First-principles data

According to r2SCAN meta-GGA, tetragonal CsPrRu4SiAs3 in P4mm, #99 has a V/N of 21 Å^3/atom.
According to r2SCAN meta-GGA, orthorhombic NbVO4 in Cmmm, #65 has a V/N of 11 Å^3/atom.
At the r2SCAN meta-GGA level, Li2MgGeSe4 in I-42m shows a V/N of 24 Å^3/atom.
When Bi2Se3 (R-3m) is measured, the volume is 28.38 Å³/atom (diffraction). At the r²SCAN+rVV10 level, orthorhombic dibismuth triselenide (Bi2Se3) in Pmma, #51 (spin-unpolarized) shows a V/N of 29 Å^3/atom.
According to r²SCAN+rVV10, GeOsS in P212121 has a V/N of 16 Å^3/atom.
According to r2SCAN meta-GGA, monoclinic ZrTe2O8 in C2/c, #15 has a V/N of 13 Å^3/atom.
At the r2SCAN meta-GGA level, trigonal YZrBe2Si2 in P-3m1, #164 shows a V/N of 16 Å^3/atom.
At the r2SCAN meta-GGA level, RuIr3 in P63/mmc shows a V/N of 14 Å^3/atom.